Q: What does PBEsol, at 300 K with vibrations, on the crystal relaxed again in that give for rocksalt LaTe?
A: The average volume per atom is 33.0 Å³ per atom.
When it is measured, the volume is 33.11 Å³/atom (diffraction).

Q: What does r2SCAN-L give for NbI$_5$ (P$\bar{1}$)?
A: The formation energy per atom is -0.53 eV/atom.
In the lab, NbI5 (phase not stated) shows a formation enthalpy of -268.6 kJ/mol, or -0.464 eV/atom (298 K).

Task: estimate the HSEsol result for L21 Ru$_2$VSi.
Answer: formation energy per atom -0.91 eV/atom

Task: estimate the r2SCAN+D4 result for CaCl2-type CaBr2 (Pnnm).
Answer: average volume per atom 32.5 Å³ per atom
Experimentally, CaBr2 (Pnnm) has a volume of 32.74 Å³/atom (diffraction).

Task: estimate the HSE06+D3 result for monoclinic Al$_2$Mo$_3$O$_{12}$ (remark: D3 may have made this false).
Answer: calculated minimum vertical gap between the valence and conduction bands 5.53 eV

Task: estimate the BLYP result for orthorhombic PdS$_2$ (Pbca) (remark: it relaxed far from the starting structure).
Answer: average volume per atom 42.0 Å³ per atom
Measurements on PdS2 (Pbca) find a volume of 18.99 Å³/atom (diffraction).

Q: What does DFT-HSE06 give for rock-salt YbS (Fm-3m) (remark: without LO-TO splitting)?
A: The highest optical phonon frequency at Γ is 185 1/cm.
In experiments on YbS (Fm-3m), the zone-centre TO phonon is 199 cm⁻¹ (IR).

Task: estimate the DFT-PBE result for B2 ScCu (Pm-3m).
Answer: average volume per atom 17.3 Å³ per atom
In experiments on it, the volume is 17.26 Å³/atom (diffraction).

Q: What does DFT-PBEsol give for CuSO4·5H2O (P-1)?
A: The formation energy per atom is -1.13 eV/atom.
Experiment gives it a formation enthalpy of -2279.7 kJ/mol for CuSO4(H2O)5.

Task: estimate the RPBE result for Y$_2$Fe$_{14}$B (P4$_2$/mnm).
Answer: spin moment at the Y site 0.27 μ_B, spin moment at the Fe site 2.79 μ_B and spin moment at the B site 0.17 μ_B
Measurements on it find an ordered moment of 2.32 μB (for Fe, average over six Fe sites, neutron diffraction).

Q: What does DFT-PBE give for Cu2Sb-type Mn$_2$Sb?
A: The formation energy per atom is 0.06 eV/atom.
As measured, Mn2Sb (P4/nmm) has a formation enthalpy of -7.8 kcal/mol, or -0.113 eV/atom (298 K).

Task: estimate the OFR2 result for 2H-SnS$_2$ (P$\bar{3}$m1).
Answer: incompressibility 28 GPa
In experiments on it, the bulk modulus is 29 GPa (berndtite, single crystal, linear P-V fit to 5 GPa, static compression).